crystal  symmetry  case  functional  remark  result  measured
AgCuSe  P4/nmm  -  PBE  doubtful  mean density of states in a window of roughly ±0.2 eV centred on E_F 0.093 states/eV per atom  -
Sc2WN2O2  P-6m2, #187  -  PBEsol  -  mean density of states in a window of roughly ±0.2 eV centred on E_F 0.335 states/eV per atom  -
Zn2SnGeO6  R3, #146  -  PBEsol  -  m_h* (harmonic average over directions) 2.615 m0  -
YGaO3  R-3, #148  R-3 order with 43% unlike pairs  MACE-MPA-0 (machine-learned potential)  -  volume per atom 12.8 Å^3/atom  -
MgZn7O8  Pm, #6  -  PBE  -  volume per atom 12.5 Å^3/atom  -
MnPd  Pm-3m, #221  -  LDA  not the ground state; doubtful  degree of spin polarisation around E_F -48.17 %  -
GeSiO4  C222_1, #20  +2% uniaxial strain along [001], other dimensions held  PET-OMat-S (machine-learned potential)  -  elastic strain energy 0.758 meV atom⁻¹; uniaxial normal stress (compression negative) 0.827 GPa  -
H3TeCCl3  P2_1/c, #14  +1% uniaxial strain along [010]  PET-MAD-S 1.6+D3(BJ) (machine-learned potential)  -  volume per atom 18.9 Å^3/atom  unstrained H3TeCCl3 (P21/c): volume = 18.84 Å³/atom (diffraction)
KTaO3  Cmcm, #63  -  HSE06@PBE  -  computed minimum direct band gap 5.872 eV  KTaO3 (Pm-3m): smallest direct gap = 4.35 eV (single crystal, spectroscopic ellipsometry)
Zn3S2Se  P3m1, #156  -  PET-OMAD-S (machine-learned potential)  -  volume per atom 20.2 Å^3/atom  -
Pb4Zn2SeTe5  Pm, #6  +1% uniaxial strain along [100], other dimensions held  PBE  doubtful  average electron effective mass 0.35 m0  -
HfMoN2  P-6m2, #187  -  PBEsol  doubtful  average Fermi velocity 2.894 10⁵ m/s  -